We ran rVV10 on C4BiSbO6 (space group Cm) and found that its reciprocal of the direction-averaged inverse hole effective mass is 0.695 m0, its Hill-averaged shear modulus GH is 19.68 GPa, its E_Hill is 51.35 GPa, its maximum zone-centre phonon frequency ω_max of the modelled cell is 1735 cm^-1, its alloy formation enthalpy from the C2/m parent compounds C2BiO3 and C2SbO3 is 0.188 meV/atom and its Poisson's ratio from the Hill-averaged bulk and shear moduli is 0.304.
When niobium aluminum carbide (Nb3AlC) (space group Pm-3m) is calculated with OFR2, the V/N is 15.6 A^3/atom.
We ran DFT (PBEsol) on silver bismuth fluoride (AgBiF4) (space group P4/mmm) and found that its heat of formation is -1.92 eV per atom.
Measurements on unstrained Cu2ZnSnS4 (I-4) find a volume of 20.02 Å³/atom (293 K, diffraction). We ran hybrid DFT (HSE06) on Cu2ZnSnS4 (space group I-4) (+3% uniaxial strain along [001]) and found that its V/N is 20.4 A^3/atom.
We ran r2SCAN+D3(BJ) on potassium lithium tantalum oxide (KLiTa2O6) (space group Fm-3m) (remark: doubtful: the cell and its end members may not have kept one structure) and found that its alloy formation enthalpy from the Pm-3m parent compounds KTaO3 and LiTaO3 is 3.847 meV/atom.
We ran HSE06+D3(BJ) on YHBr2 (space group P63/mmc) (remark: without LO-TO splitting) and found that its highest-frequency Γ mode without LO–TO splitting is 1176 cm^-1.
We ran SevenNet-0 (machine-learned potential) on Li2RhO2F (space group P-3m1) and found that its c44 is 17.77 GPa, its Poisson's ratio from the Hill-averaged bulk and shear moduli is 0.388, its longitudinal wave speed cL in a polycrystal is 5.141 km s⁻¹, its transverse elastic wave velocity in the polycrystal is 2.199 km s⁻¹ and its Debye temperature ΘD from the average sound velocity is 347.3 K.
When sodium scandium osmium hydride (NaScOsH6) (space group F-43m) is calculated with DFT (r2SCAN) (remark: without LO-TO splitting), the highest-frequency Γ mode without LO–TO splitting is 2052 cm^-1.